At the PBEsol level, a substitutional Au impurity at the Co site (Au_Co) (site 2 of 4) in Co7Fe (P4/mmm, tetragonal) (14.3% Au-doped) shows a N(E) within ~0.4 eV of EF of 1.189 states/eV per atom, a spin polarization near EF of -62.01 %, a cell spin magnetic moment of 12.23 Bohr magnetons and a maximum spin magnetic moment on a single atom of 2.424 Bohr magnetons.
At the HSEsol level, WSSe (P3m1) shows a calculated widest band gap in the vicinity of the Fermi level of 0.859 eV and a calculated energy gap between occupied and unoccupied states of 0.859 eV. When WSSe (P3m1) is measured, the optical gap is 1.84 eV (film, 1 layer, photoluminescence band centre).
At the LDA level, 2H-MoTe2 (P6_3/mmc, hexagonal) (remark: doubtful) shows a direction-averaged hole mass mh (harmonic mean) of 1.487 m0.
At the PBEsol level, a Bi2Se3(100) slab (Pnma, orthorhombic) (17.5 Å thick film) shows an E_surf of 0.15 J/m².
According to LDA, a NiTiSi2(100) slab (Pmmn, orthorhombic) (7.7 Å thick film) has a N(E) within ~0.2 eV of EF of 0.563 states/eV per atom.
According to LAK, Au2CuSn3 (P-6m2) has a N(E) within ~0.4 eV of EF of 0.309 states/eV per atom.
According to PBE+D3(BJ), LaCuSbO (P4/nmm) has a N(E) within ~0.2 eV of EF of 0.320 states/eV per atom.
According to r²SCAN, the (001) surface of GdScO3 (Pnma) (8.2 Å film) has a total magnetic moment per atom of 1.40 μB/atom.
According to PBE, an ordered Hf0.5Ti0.5O2(001) slab (C2/m, monoclinic) (13.0 Å thick film) has an E_surf of 1.12 J/m².
At the PBE+D3 level, a neutral As vacancy (V_As) in Mg3PAs (Pmm2, orthorhombic) (relative to the pure elements, supercell of 30 atoms) (remark: doubtful: it includes the strain energy of another functional's geometry) shows a formation enthalpy of 3.44 eV.
According to SCAN, Si7C (R3, rhombohedral) has a calculated electronic band gap of 0.00 eV.
At the optB88-vdW level, a substitutional Pt impurity at the Ag site (Pt_Ag) (site 2 of 2) in InAg3 (Cmmm, orthorhombic) (doped at 1 in 24, biaxially strained by +0.5% in the (110) plane) shows a N(E) within ~0.4 eV of EF of 0.302 states/eV per atom.
According to PET-OMat-S (machine-learned potential), neutral antisite Si on the Sn sublattice (Si_Sn) (site 2 of 3) in ordered Sn1.5Si1.5N4 (Pm, monoclinic) (relative to the pure elements, supercell of 28 atoms) has a formation enthalpy of -3.80 eV.
According to LDA, neutral antisite Y on the Sc sublattice (Y_Sc) in AlYGaScN4 (Pm, monoclinic) (relative to the pure elements, supercell of 32 atoms) (remark: doubtful: it includes the strain energy of another functional's geometry) has a formation enthalpy of 0.24 eV.
According to r²SCAN, FeLi3N2 (C2/c, monoclinic) has a N(E) within ~0.4 eV of EF of 0.390 states/eV per atom, a spin polarization near EF of 49.40 % and a maximum spin magnetic moment on a single atom of 2.167 Bohr magnetons.
According to PBE+D3(BJ), NbWS3Se (Cm) has a mean spacing of neighbouring layers of 5.968 Å.